DFT results

Formula; Symmetry; Case; Functional; Remark; Result; experiment
monoclinic Al4NP2Sb; No. 6; -; HSE06 hybrid DFT; -; computed bandgap 0.00 eV; -
orthorhombic ZrV5; No. 65; -; r2SCAN meta-GGA; without LO-TO splitting; top zone-centre optical mode 266 cm^-1; -
tetragonal ZnY2Pd3; No. 123; (001) in-plane biaxial strain of -2%; r2SCAN meta-GGA; doubtful: the k-mesh, or the interpolation on it, may be too coarse; "unit cell dimension a 3.364 Å; c-axis lattice parameter 9.937 Å; mean nearest-neighbor separation 2.856 Å; shortest Pd–X distance (X in the first shell) 2.727 Å; longest Pd bond length in the first coordination shell 2.997 Å; out-of-plane strain normal to (001) 2.959 %"; -
C8H16N2O8S2; P-1; -0.5% uniaxial strain along [001]; rVV10; doubtful; directional harmonic mean hole mass ⟨1/mh*⟩⁻¹ 8.146 m₀; -
monoclinic Ta4RuCo7; No. 10; -; DFT (PBEsol); -; "DOS near EF (about ±0.4 eV) 1.391 states/eV per atom; spin polarization near the Fermi level -7.67 %; largest single-site spin moment (m_max) 0.359 Bohr magnetons"; -
cubic Nb2AlMo; No. 225; -; SevenNet-l3i5 (machine-learned potential); -; formation energy from the elements -0.14 eV per atom; -
trigonal MgCd3Zn2Se6; No. 156; -; HSE06 hybrid DFT; -; computed bandgap 1.83 eV; -
tetragonal Mg2ZnAl; No. 99; -; DFT-LDA; -; "DOS near EF (about ±0.2 eV) 0.401 states/eV per atom; average vF 8.611 10⁵ m/s; ΔE relative to P63/mmc -13.22 meV per atom"; -
orthorhombic MoO3; No. 63; +2% [100] uniaxial strain; GW (G₀W₀@r²SCAN); -; computed lowest direct band-gap energy E_dir 1.462 eV; MoO3 (orthorhombic alpha-MoO3, Pnma): smallest direct gap 3.2 eV (nanostructure, diffuse reflectance spectroscopy)
tetragonal YNi2Ge2; No. 139; -; PBEsol+DMFT; -; "largest long-lived d-shell local moment in the paramagnetic state 0.087 Bohr magnetons; instantaneous d-shell moment (maximum over sites) 0.987 Bohr magnetons; quasiparticle mass enhancement 1.221"; -
monoclinic BaPd2S4; No. 11; (001) in-plane biaxial strain of +1.6%; DFT (PBEsol); -; "directional harmonic mean hole mass ⟨1/mh*⟩⁻¹ 1.125 m₀; strain-induced change in total energy 2.300 meV per atom; mean biaxial stress (tension positive) 1.107 GPa"; -
monoclinic Cs2Hg2Br2I3Cl; No. 6; -0.8% [001] uniaxial strain; DFT (PBEsol); -; "strain-induced change in total energy 0.068 meV per atom; stress along the uniaxial loading direction (positive for tension) -0.031 GPa"; -
B2 NiMn; -; (001) in-plane biaxial strain of +1%; DFT (PBEsol); -; volume 11.8 Å^3/atom; unstrained NiMn (Pm-3m): volume 13.23 Å³/atom (diffraction)
trigonal Al3CoNi; No. 156; same cell size and shape as Al3NiPt; DFT (PBEsol); -; K0 94 GPa; -
anosovite-type Ta3N5; -; -; DFT (PBEsol); -; volume 12.7 Å^3/atom; volume 12.73 Å³/atom (diffraction)
HgMg3S3Te; R3m; -; B3PW91; -; computed lowest direct band-gap energy E_dir 1.357 eV; -
monoclinic Al2BiO5; No. 15; -; MACE-MPA-0 (machine-learned potential); -; formation energy from the elements -2.29 eV per atom; -
monoclinic Cu3AsS3Se; No. 8; -; r²SCAN+D3(BJ); doubtful: it includes the strain energy of another functional's geometry; formation energy from the elements -0.29 eV per atom; -
tetragonal TaCo4Ga3; No. 139; -; PET-OMat-S (machine-learned potential); -; lowest zone-center optical phonon frequency (negative if imaginary) 135.9 cm^-1; -
orthorhombic Mg2CdSnSe4; No. 69; -; r2SCAN meta-GGA; -; formation energy from the elements -0.95 eV per atom; -
TiMnIrRu; P42/mmc; -; DFT (PBEsol); -; "DOS near EF (about ±0.4 eV) 0.621 states/eV per atom; spin polarization near the Fermi level 34.67 %; largest single-site spin moment (m_max) 3.268 Bohr magnetons; energy relative to the ordered F-43m structure -32.48 meV per atom"; -
CO2-III; No. 64; -; HISS; -; computed bandgap 9.33 eV; -
monoclinic Bi4Se4TeS; No. 12; -; r²SCAN+rVV10; -; computed lowest direct band-gap energy E_dir 0.623 eV; -
orthorhombic NbPdSi; No. 62; -; optB88-vdW; -; DOS near EF (about ±0.4 eV) 0.572 states/eV per atom; -
monoclinic Ba2LaNbO6; No. 12; -; r2SCAN meta-GGA; doubtful; directional harmonic mean hole mass ⟨1/mh*⟩⁻¹ 1.638 m₀; -
tetragonal CoCuSn; No. 107; at a pressure of 8 GPa; HSE06 hybrid DFT; -; magnetization M 0.51 μ_B/atom; -
monoclinic Mn2FePtNi8; No. 8; -; DFT (PBEsol); -; volume 11.2 Å^3/atom; -
Cs2TlBr3; Immm; -; CAM-B3LYP; -; computed lowest direct band-gap energy E_dir 7.537 eV; -
orthorhombic ErSeBr; No. 59; -; HSE06+D3(BJ); not the ground state; magnetization M 1.00 μ_B/atom; -
cubic ordered Sr0.75Ca0.25Se; No. 221; [110]–[001] shear strain: +1.12%; DFT (PBEsol); -; "mean nearest-neighbor separation 3.066 Å; shortest Sr–X distance (X in the first shell) 3.066 Å; longest Sr bond length in the first coordination shell 3.066 Å"; -
monoclinic YTaN2O; No. 14; -; HSE06 hybrid DFT; -; computed lowest direct band-gap energy E_dir 3.002 eV; YTaN2O (alloy, Pnma): band gap 2.1 eV (diffuse reflectance)
cubic Ni2GeSe4; No. 227; -; DFT (PBEsol); -; formation energy from the elements -0.25 eV per atom; -